compound & symmetry & case & functional & remark & result & expt. \\
\hline
BeMnO$_2$ & P$\bar{4}$m2, #115 & compare: mixture & PBEsol & - & V$_0$ (PBEsol) 8.90 A^3/atom; formation energy calculated with the PBEsol functional -1.994 eV atom⁻¹; maximum local magnetic moment (PBEsol) 3.26 Bohr magnetons & - \\
MgBe$_2$Al$_2$N$_4$ & P$\bar{3}$m1, #164 & - & PBEsol & - & net spin moment 0.00 μ_B/atom & - \\
OsVF$_6$ & R$\bar{3}$, #148 & - & r2SCAN+U & - & density ρ 5.70 g/cc; electronic DOS g(E$_F$) 0.07 per eV per atom & - \\
zircon-type holmium orthovanadate & - & - & r2SCAN & 4f moments left out & net spin moment 0.00 μ_B/atom & - \\
KMnTe$_2$ & I$\bar{4}$m2, #119 & - & r2SCAN & - & largest local moment 4.15 Bohr magnetons; volume magnetization μ$_{0M}$ 0.35 T; modulus of the electron spin polarization P(E$_F$) 100 %; ferromagnetic stabilization energy relative to the lowest competing magnetic order 33 meV per magnetic atom & - \\
Be$_3$Cl$_2$F$_4$ & C2/c, #15 & - & r2SCAN & - & density ρ 2.18 g/cc; energy above the convex hull of competing phases 9 meV atom⁻¹; cohesive energy (E$_{coh}$) 4.82 eV atom⁻¹ & - \\
Rb$_2$ScSbSe$_4$ & P2/m, #10 & - & r2SCAN+rVV10 & - & net spin moment 0.00 μ_B/atom & - \\
Ti2FeCoAs2 & Immm & - & r2SCAN & - & formation energy from the elements -0.68 eV atom⁻¹ & - \\
chromium mononitride (CrN) & P6$_3$/mmc, #194 & - & r2SCAN & - & compression modulus 265 GPa & CrN (Pnma): bulk modulus = 243 GPa (zero-pressure modulus from compression) \\
ordered NbI$_{2.5}$Br$_{1.5}$ & P1, #1 & - & HSE06 & - & calculated smallest direct band-gap energy E$_g$,dir 1.37 eV & - \\
Sn$_2$SF$_2$ & Imm2, #44 & - & DD-r2SCANH with spin-orbit coupling & - & energy by which the lowest direct gap exceeds the band gap with the DD-r2SCANH functional 0.18 eV & - \\
TiNi$_6$Al & P4/mmm, #123 & - & PBEsol & - & net spin moment 0.00 μ_B/atom & - \\